formula  functional  calculated band gap E_g [eV]  measured
wurtzite zinc oxide  hybrid DFT (HSE06)  2.53  band gap = 3.37 eV (powder, 10 K, photoluminescence)